DFT results

Compound; Symmetry; Case; Theory; Remark; Result; experimental value
WMoS4; -; sheet; r²SCAN; -; calculated E_g 1.75 eV; -
rock-salt HgS; Fm-3m; lattice fixed to that of CdS; PBE; -; "DOS within ~0.2 eV of E_F 0.455 states/eV per atom; Fermi-surface average of v_F 5.435 10⁵ m/s"; -
HfTaMoC3; P-3m1; -0.75% uniaxial strain along [11-20]; r²SCAN; -; "unit-cell edge length a 3.176 Å; unit cell dimension c 15.51 Å; calculated density 12.10 g cm⁻³; average nearest-neighbor distance ⟨d_NN⟩ 2.219 Å; shortest Ta–neighbor distance in the first coordination shell 2.223 Å; longest center-to-vertex distance in the Ta coordination polyhedron 2.236 Å"; -
hcp Rh; P63/mmc; +2.4% strain along [11-20], no Poisson relaxation; PET-OMat-S (machine-learned potential); without LO-TO splitting; highest Γ-point phonon frequency 234 cm^-1; -
C15 ZrFe2; Fd-3m; -; MACE-MPA-0 (machine-learned potential); -; average volume per atom 14.7 A^3/atom; volume 14.83 Å³/atom (diffraction)
NiPd3; C2/c; -; r²SCAN; -; average volume per atom 14.2 A^3/atom; -
AlGa3InAs5; C2; C2 atomic arrangement with 50% mixed pairs; r2SCAN+D3(BJ); doubtful: it includes the strain energy of another functional's geometry; E_f -0.45 eV/atom; -
In7P3Sb4; Imm2; +1% strain along [100], no Poisson relaxation; PBE; -; "average nearest-neighbor distance ⟨d_NN⟩ 2.731 Å; shortest In–neighbor distance in the first coordination shell 2.644 Å; longest center-to-vertex distance in the In coordination polyhedron 2.844 Å"; -
SnPdAg2; Pm; (100) plane strained biaxially by -1%; CHGNet 0.3.0 (machine-learned potential); doubtful: it relaxed to a cell whose proportions differ from the given one's by over 8%; "strain energy 0.818 meV per atom; avg. in-plane stress (+ = tension) -0.634 GPa"; -
Ti2AlN; P63/mmc; -; PBEsol; -; "unit-cell edge length a 2.965 Å; unit cell dimension c 13.53 Å; calculated density 4.409 g cm⁻³; average nearest-neighbor distance ⟨d_NN⟩ 2.250 Å; shortest N–neighbor distance in the first coordination shell 2.062 Å; longest center-to-vertex distance in the N coordination polyhedron 2.062 Å"; a = 2.991 Å (hexagonal H phase), density 4.3 g/cm³ (hexagonal H phase, calculated from lattice parameters)
RuTiLa2O6; P4/mmm; -; PBE; -; "calculated density 6.967 g cm⁻³; average nearest-neighbor distance ⟨d_NN⟩ 2.117 Å; unit-cell edge length a 5.548 Å; unit cell dimension c 4.047 Å; mean distance between the ruthenium site and the 6 closest atoms 2.015 Å"; -
CdFe2O4; I41/amd; -; AM05; -; net magnetic moment μ 0.00 μ_B/atom; -